First-principles data

3R-gallium(II) selenide, Ta atom occupying a Ga lattice site (Ta(Ga)) (site 2 of 2), 1 in every 14 substituted by M08-HX => computed widest gap near the Fermi level 3.445 eV, computed gap between filled and empty levels 3.445 eV, net spin moment of the cell 2 μB, largest spin moment on one atom 1.266 μB [expt.: undoped GaSe (R3m): band gap 2.1 eV (Photoluminescence)]
ZrHf2SiC4 (P3m1), In atom occupying a Si lattice site (In(Si)), 1 in every 4 substituted by MS1 => computed widest gap near the Fermi level 1.036 eV, computed gap between filled and empty levels 0.000 eV
GaCd2CuTe4 (I-42m) by HSE => computed widest gap near the Fermi level 1.335 eV, computed gap between filled and empty levels 1.335 eV
Pt5Ta4Ge5 (P1), Si atom occupying a Ge lattice site (Si(Ge)) (9-fold site), 1 in every 10 substituted by SCAN0 => computed widest gap near the Fermi level 2.460 eV, computed gap between filled and empty levels 2.460 eV
cotunnite hafnium dioxide, Ti atom occupying a Hf lattice site (Ti(Hf)), 1 in every 16 substituted by TASK => computed widest gap near the Fermi level 3.301 eV, computed gap between filled and empty levels 3.301 eV [expt.: undoped HfO2 (amorphous): band gap 5.7 eV (electron energy loss spectroscopy)]
monoclinic zirconium molybdate (C2/c), Sc atom occupying a Zr lattice site (Sc(Zr)), 1 in every 4 substituted by r²SCAN => computed widest gap near the Fermi level 3.304 eV, computed gap between filled and empty levels 0.000 eV
Mg2Cd3S3Te2 (Cm), Bi substituting for S (site 2 of 3), 1 in 9 by HSE => computed widest gap near the Fermi level 1.121 eV, computed gap between filled and empty levels 0.000 eV
Bi2Si3O9 (P63/m), Mn atom occupying a Si lattice site (Mn(Si)), 1 in every 6 substituted by r²SCAN+rVV10 (remark: doubtful) => computed widest gap near the Fermi level 0.971 eV
zinc silicate-II, Ag atom occupying a Si lattice site (Ag(Si)), 1 in every 8 substituted by HISS (remark: doubtful) => computed widest gap near the Fermi level 2.685 eV [expt.: undoped Zn2SiO4 (willemite, R-3): band gap 5.4 eV]
scheelite-type lutetium orthovanadate, Ag atom occupying a vanadium lattice site (Ag(V)), 1 in every 4 substituted by r²SCAN => computed widest gap near the Fermi level 1.127 eV, computed gap between filled and empty levels 0.634 eV [expt.: undoped LuVO4 (I41/amd): band gap 3.8 eV (single crystal)]
CdAl2S3Se (P1), neutral S-on-Se antisite, 35-atom cell by BLYP => computed widest gap near the Fermi level 2.536 eV, computed gap between filled and empty levels 2.536 eV
double perovskite NbCoSr2O6 (Fm-3m) by GAM => computed widest gap near the Fermi level 0.343 eV, computed gap between filled and empty levels 0.343 eV